According to DFT-LDA, CoPd in Pmma has an electronic DOS in a window of about ±0.4 eV centered on the Fermi energy of 1.188 states/eV per atom, a degree of spin polarisation around EF of -73.98 % and a maximum local spin moment of 1.812 μB. Experimentally, Co0.5Pd0.5 (alloy, Fm-3m) has an ordered moment of 1.97 μB (for Co, magnetic diffuse neutron scattering). According to optB88-vdW, Sc4FeTe in C2/c has an electronic DOS in a window of about ±0.4 eV centered on the Fermi energy of 0.927 states/eV per atom. According to r2SCAN+SOC, the (1 0 0) facet of Au2Cu8Si in C2/m (d_slab = 6.3 Å) has an electronic DOS in a window of about ±0.2 eV centered on the Fermi energy of 0.365 states/eV per atom. According to r2SCAN meta-GGA, Se incorporated on the Si sublattice in β-trisilicon tetranitride (1/12 substitution) has a length of lattice vector a of 7.575 Å, a c lattice constant of 2.951 Å, an average of the 4 shortest interatomic distances from the doping site of 1.961 Å and a relative change in volume per atom of 2.654 %. According to GAM, a neutral Ni-site vacancy (next to 4 Fe and 8 Pd) in MnFe2Pd4Ni5 in P4mm (simulation box of 48 atoms) has an electronic DOS in a window of about ±0.4 eV centered on the Fermi energy of 0.762 states/eV per atom, a degree of spin polarisation around EF of -56.47 %, a total spin magnetic moment of the cell of 57.58 μB and a maximum local spin moment of 3.786 μB. According to WC, a thin (110)-oriented layer of YScIrZn (thickness t ≈ 10 Å) has an electronic DOS in a window of about ±0.2 eV centered on the Fermi energy of 0.805 states/eV per atom. At the HSE06 hybrid DFT level, BaCuO6I in P312 shows a calculated widest band gap in the vicinity of the Fermi level of 2.567 eV, a calculated HOMO-LUMO gap of 2.567 eV and a maximum local spin moment of 1.082 μB. At the EV93 level, the (001) surface of CsAuTe in Pmma (21.8 Å film) shows an electron affinity χ of 1.45 eV. At the DFT (PBEsol) level, Br incorporated on the Te sublattice (site 1 of 2) in Pb5HgTe6 in C2/m (1/24 substitution) shows a length of lattice vector a of 7.764 Å, a unit cell dimension b of 13.59 Å, a c lattice constant of 7.888 Å, an average of the 6 shortest interatomic distances from the doping site of 3.315 Å and a relative change in volume per atom of 0.312 %. At the HSE06+D3 level, ordered GaTe0.25Se0.25S0.5 in Pm shows a length of lattice vector a of 6.473 Å, a unit cell dimension b of 3.755 Å, a c lattice constant of 8.514 Å, a ρ of 4.528 g/cc, an average nearest-neighbor distance of 2.392 Å and an interaxial angle β in the conventional cell of 103.1 deg. According to HSE06 hybrid DFT, a neutral Rh-site vacancy (13-fold site) in Rh3Al in P4/mbm (32-atom supercell, Al-rich conditions) (remark: doubtful: it includes the strain energy of another functional's geometry) has a ΔEf of 1.57 eV. At the r2SCAN meta-GGA level, the (10-10) facet of C14 Laves phase UNi2 (d_slab = 4.2 Å) shows an electronic DOS in a window of about ±0.2 eV centered on the Fermi energy of 1.252 states/eV per atom, a degree of spin polarisation around EF of 43.64 % and a maximum local spin moment of 2.096 μB. At the r2SCAN+rVV10 level, a neutral Mg-site vacancy in Mg2NiO3 in P-3m1 (54-atom cell, μi = μi(pure element)) shows a ΔEf of 6.56 eV. At the r2SCAN+rVV10 level, the (010) surface of Zr2CoSi in Pmc21 (10.6 Å film) shows a calculated band gap Eg of 0.00 eV. At the r2SCAN meta-GGA level, the (11-20) facet of PbCdSTe in R3m (d_slab = 4.2 Å) shows an ionization potential (IP) of 5.33 eV. At the r2SCAN+D3(BJ) level, a neutral S-on-Se antisite defect (site 3 of 3) in ordered InTe0.375Se0.375S0.25 in Pm (32-atom cell, μi = μi(pure element)) shows a ΔEf of -0.16 eV. At the r2SCAN+SOC level, the (0 1 0) facet of La6SbTe3S2 in C2/m (d_slab = 6.5 Å) shows a vacuum work function of 2.31 eV. According to MS-B86bl, the (11-20) facet of Cu2Al in P-3m1 (d_slab = 8.2 Å) (remark: doubtful) has an electronic DOS in a window of about ±0.2 eV centered on the Fermi energy of 0.386 states/eV per atom. At the HSE06 hybrid DFT level, K2Cu2Si3C in I4mm shows an orientationally averaged effective hole mass (harmonic average) of 0.714 m₀. At the DFT (PBEsol) level, the (1 1 0) facet of Ti3GaO in Cmcm (d_slab = 8.9 Å) shows a vacuum work function of 3.62 eV. According to r2SCAN+rVV10, the (1 1 0) facet of YAuAgIn in F-43m (d_slab = 7.3 Å) has a specific surface energy of 1.27 J m-2. At the DFT (PBEsol) level, MgSc3S in Pm-3m shows an electronic DOS in a window of about ±0.4 eV centered on the Fermi energy of 0.926 states/eV per atom. At the r2SCAN+D3(BJ)-ATM level, Mo substituting for Ta in Ca2Ta2O7 in C2/m (1 in 6) (remark: doubtful: differences from other cells or methods may come from unequal k-meshes, smearings or other settings) shows a maximum local spin moment of 0.510 μB. At the HSE06 hybrid DFT level, the (11-20) facet of LiCrSe2 in R-3m (d_slab = 14.6 Å) shows a net spin moment of 0.75 μ_B/atom.